DFT results

TiNbGe4 [F222] / TM / volume: 15.6 A^3/atom
calcium manganese oxide Ca3Mn2O5 [Immm] / hybrid DFT (HSE06) / volume: 12.5 A^3/atom
potassium gold bromide K3Au2Br [P4/mmm] / DFT-PBEsol / volume: 29.8 A^3/atom
wurtzite boron phosphide, [11-20] axis strained uniaxially by +3% / DFT (r2SCAN) / volume: 11.9 A^3/atom [lab value: unstrained BP (F-43m): volume 11.68 Å³/atom (diffraction)]
InGa2AlSb4 [R3m] / DFT-PBEsol / volume: 30.2 A^3/atom
lanthanum nickel phosphide LaNi2P2 [I4/mmm] / AM05 / volume: 14.8 A^3/atom [lab value: volume 15.47 Å³/atom (diffraction)]
K2PtS2 [Immm] / DFT (r2SCAN) / volume: 24.2 A^3/atom [lab value: volume 23.82 Å³/atom (diffraction)]
Hf3S2Se2Te2 [P3m1], -2.25% biaxial strain in the (0001) plane / rVV10 / volume: 25.7 A^3/atom
Ca2PoTe [P4/mmm] / DFT-PBEsol / volume: 32.4 A^3/atom
MoIr3 [P63/mmc] / PET-MAD-S 1.6 (machine-learned potential) / volume: 14.5 A^3/atom [lab value: volume 14.29 Å³/atom (diffraction)]
AgNi2Ga [P4/mmm] / r2SCAN+rVV10 / volume: 12.6 A^3/atom
ZrRuFeSn [F-43m], +2.4% uniaxial strain along [110] / HSEsol / volume: 15.6 A^3/atom
MgPtSn [F-43m] / r2SCAN+SOC / volume: 20.7 A^3/atom
magnesium scandium iridium silicide MgScIrSi [F-43m] / MACE-MPA-0 (machine-learned potential) / volume: 15.6 A^3/atom
ordered Hg0.2Mg0.8Se0.8Te0.2 [Imm2] / hybrid DFT (HSE06) / volume: 28.3 A^3/atom
ordered Mg0.5Cd0.5RhN [P4/mmm] / WC / volume: 13.5 A^3/atom
Ni6AgSb [P-6m2] / hybrid DFT (HSE06) (remark: doubtful) / volume: 13.3 A^3/atom
TiTaMo2 intermetallic [F-43m] / vdW-DF3-opt2 / volume: 16.1 A^3/atom
Na2PbGeCl6 [R3] / DFT (r2SCAN) / volume: 28.6 A^3/atom
sodium telluride NaTe [R3m] / PET-MAD-S 1.6+D3(BJ) (machine-learned potential) / volume: 31.0 A^3/atom
PbCdSn2Sb4 [I-4], +0.8% biaxial strain in the (001) plane / PET-OMat-S (machine-learned potential) / volume: 39.4 A^3/atom
TaW5 intermetallic [P-3m1] / DFT (r2SCAN) / volume: 16.2 A^3/atom
WNi2 [P6/mmm] / EAM (force field) / volume: 13.0 A^3/atom
hafnium niobium platinum selenide HfNbPtSe6 [P3m1] / rVV10 / volume: 23.8 A^3/atom